Calculated properties

1. tetragonal ordered Ta4Al0.5Ga0.5Ge (P422, No. 89), ε_biax = +1.2% in the (001) plane: GGA-PBEsol density of states within about 0.4 eV of the Fermi level 0.611 states/eV per atom, mean in-plane stress, positive in tension 4.512 GPa
2. tetragonal SnCdNaKS4 (I-4, No. 82): SCAN+rVV10 volume 26 Å³ per atom
3. cubic SrO (Pm-3m, No. 221): HSE calculated smallest direct gap 4.370 eV [measured: SrO (Fm-3m): smallest direct gap = 5.79 eV (at X, at an unstated temperature, by optical measurements, on a single crystal)]
4. B19 TiAu (Pmma): HSE (remark: doubtful: the average over energy may be far from the value at the Fermi level itself, and can even change the other way) density of states within about 0.2 eV of the Fermi level 0.509 states/eV per atom
5. MgRhCu2 (P4/mmm): SCAN density of states within about 0.2 eV of the Fermi level 0.517 states/eV per atom, mean Fermi velocity 4.816 10⁵ m/s
6. monoclinic ordered HgS0.25Se0.5Te0.25 (C2/m, No. 12): GGA-PBEsol (remark: without LO-TO splitting) top optical phonon 171 cm⁻¹
7. trigonal YLi2NaP2 (P-3m1, No. 164): GGA-PBEsol bulk modulus 48 GPa
8. cubic Si3As4 (P-43m, No. 215): TASK calculated band gap 1.1 eV
9. FeNbO4 (Pnc2): Hartree-Fock (remark: not the ground state) largest spin moment on one atom 4.614 μB
10. orthorhombic Ta2BaO6 (Pbam, No. 55): HISS calculated band gap 5.2 eV [measured: Ta2BaO6 (orthorhombic): band gap = 4.1 eV]
11. tetragonal ZnAg2Pt2 (I4/mmm, No. 139): HSE bulk modulus 144 GPa
12. hcp Li: DFT-LDA density of states within about 0.2 eV of the Fermi level 0.489 states/eV per atom, mean Fermi velocity 7.469 10⁵ m/s
13. rhombohedral ordered Sn0.5Ge2.5C (R3m, No. 160), ε_biax = +1.5% in the (0001) plane: HSE calculated band gap 0.0 eV
14. orthorhombic PtRhMoTa (Pmmm, No. 47): BEEF-vdW volume 16 Å³ per atom
15. orthorhombic Bi6Cd4O13 (Amm2, No. 38), in the unit cell of Ca4Bi6O13: HSE calculated smallest direct gap 3.008 eV
16. trigonal Mo3ReS4Se2Te2 (P3m1, No. 156): rVV10 bulk modulus 51 GPa